Computed values

## LiTaO3 (Pnma)
HSE results
enthalpy of formation: -2.69 eV per atom
experiment: LiTaO3 (rhombohedral, R3c): formation enthalpy -1416 kJ/mol (powder, 298 K, oxide melt solution calorimetry with thermochemical cycle)

## CrB-type zirconium monosilicide, rhenium dissolved at low concentration
r²SCAN results
ΔH_sol(Re on Si site): 1.24 eV
solution energy of Re on the Si site at saturation: 1.78 eV
relaxation volume of Re on the Si site: 8.3 Å^3
solute–vacancy binding energy of Re substituting for Si: 0.27 eV

## orthorhombic Sr₃Li₁₁ (Immm)
r2SCAN+rVV10 results
magnetic moment per atom: 0.00 μ_B/atom

## LaMgNi2 (Pnma)
r²SCAN results
compression modulus: 71 GPa